## SnSi4Ge4C (Cm), ε_biax = +0.75% in the (100) plane
r2SCAN results
mean atomic volume: 20 Å³/atom

## Nb3VO8 (Pmmm), -1.6% uniaxial strain along [100]
PBEsol results
remark: doubtful
mean atomic volume: 11 Å³/atom

## Ag2CuNTe4 (P-42_1m)
MACE-MPA-0 (machine-learned potential) results
remark: doubtful: it relaxed to a cell whose proportions differ from the given one's by over 8%
mean atomic volume: 27 Å³/atom

## hafnium(IV) silicate (Cmmm), ε_biax = -1.2% in the (010) plane
MACE-MPA-0 (machine-learned potential) results
mean atomic volume: 10 Å³/atom
observed: unstrained HfSiO4 (I41/amd): volume 10.73 Å³/atom (diffraction)

## brannerite-type zinc metavanadate, +1% [001] uniaxial strain
SevenNet-0+D3(BJ) (machine-learned potential) results
mean atomic volume: 11 Å³/atom
observed: unstrained ZnV2O6 (C2): volume 11.07 Å³/atom (diffraction)

## Sr2Zn3Al5 (P-4m2), ε_biax = +1.5% in the (110) plane
r2SCAN results
mean atomic volume: 21 Å³/atom

## Nb5Mo3 (P4/mmm), external pressure of 10 GPa
r2SCAN results
mean atomic volume: 16 Å³/atom

## Sr2FeIr4Ge3 (P-4m2)
PET-OMat-S (machine-learned potential) results
mean atomic volume: 19 Å³/atom

## Fe2Ru5Si (Pbam)
PBEsol results
remark: not the ground state
mean atomic volume: 13 Å³/atom

## Ru2Ge (P-62m)
PBEsol results
mean atomic volume: 14 Å³/atom

## NaBiPb2O6 (P4mm)
PBEsol results
mean atomic volume: 16 Å³/atom

## Ni4BSi (P4/mmm)
optB88-vdW results
mean atomic volume: 11 Å³/atom

## ScIr2Al (Fm-3m)
mBEEF results
mean atomic volume: 15 Å³/atom

## Hg7Se5Te2 (R3m)
PET-OMAD-S+D3(BJ) (machine-learned potential) results
mean atomic volume: 29 Å³/atom

## Fe4PtNi (P6/mmm), ε_biax = +2% in the (0001) plane
OFR2 results
mean atomic volume: 12 Å³/atom

## Hf5P4 (I4/m)
PBEsol results
mean atomic volume: 20 Å³/atom

## CeRu2P2 (I4/mmm)
PBEsol results
mean atomic volume: 16 Å³/atom

## Ta4VMn5 (P4/mmm), +2% biaxial strain in the (001) plane
PBEsol results
mean atomic volume: 14 Å³/atom

## Tl2SeCl4Br2 (I4/mmm)
PET-OMat-S (machine-learned potential) results
mean atomic volume: 31 Å³/atom

## SnAg2SbBi2 (Cm)
HSE06 results
mean atomic volume: 28 Å³/atom

## Ni2AuCuSn4 (P-3m1)
HSE06 results
mean atomic volume: 19 Å³/atom

## LaNiSn2 (Cmcm), ε_biax = +0.8% in the (001) plane
PBEsol results
mean atomic volume: 23 Å³/atom

## NiTaNb2W4 (C2/m)
PBEsol results
mean atomic volume: 16 Å³/atom

## YMo4Cu3O12 (Im-3)
r2SCAN results
mean atomic volume: 11 Å³/atom

## Ta2WB6 (R-3m)
PBEsol results
mean atomic volume: 9 Å³/atom

## YScTl2Se4 (P-1), P-1-type ordering
PET-MAD-S 1.6 (machine-learned potential) results
mean atomic volume: 28 Å³/atom

## BeZnHg3Te5 (Pm), ε_biax = -1% in the (001) plane
PBEsol results
mean atomic volume: 30 Å³/atom

## Cs2NaScCl6 (P4/mmm), P4/mmm order with 33% unlike pairs
r2SCAN results
mean atomic volume: 30 Å³/atom

## Cu2SnP2 (P-3m1)
r2SCAN results
mean atomic volume: 17 Å³/atom

## HgAsSb (P3m1), ε_biax = +2% in the (0001) plane
r2SCAN results
mean atomic volume: 27 Å³/atom

## CaZnCdTeO6 (R3)
HSE06 results
mean atomic volume: 13 Å³/atom

## Tl2AsBi (I-42d)
PET-OMat-S (machine-learned potential) results
mean atomic volume: 37 Å³/atom